Computed values

CsAlCl4 (No. 88)
functional: r2SCAN+rVV10
ΔE_f: -2.12 eV per atom

K2NiTe2 (No. 71)
functional: r2SCAN, of the electrons alone, at long wavelengths
optical anisotropy Δn: 1.212
optical index n: 2.601

Ba2ScSbO6 (No. 225)
functional: a calculation of effective masses (r2SCAN on HSE06's structure, without spin-orbit coupling)
energy separation between the VBM and the opposite-spin valence band edge: 0.00 eV

KLaS2 (No. 166)
functional: DFT-r2SCAN
V/N: 29.2 Å³ per atom
measured: volume 28.79 Å³/atom (300 K, diffraction)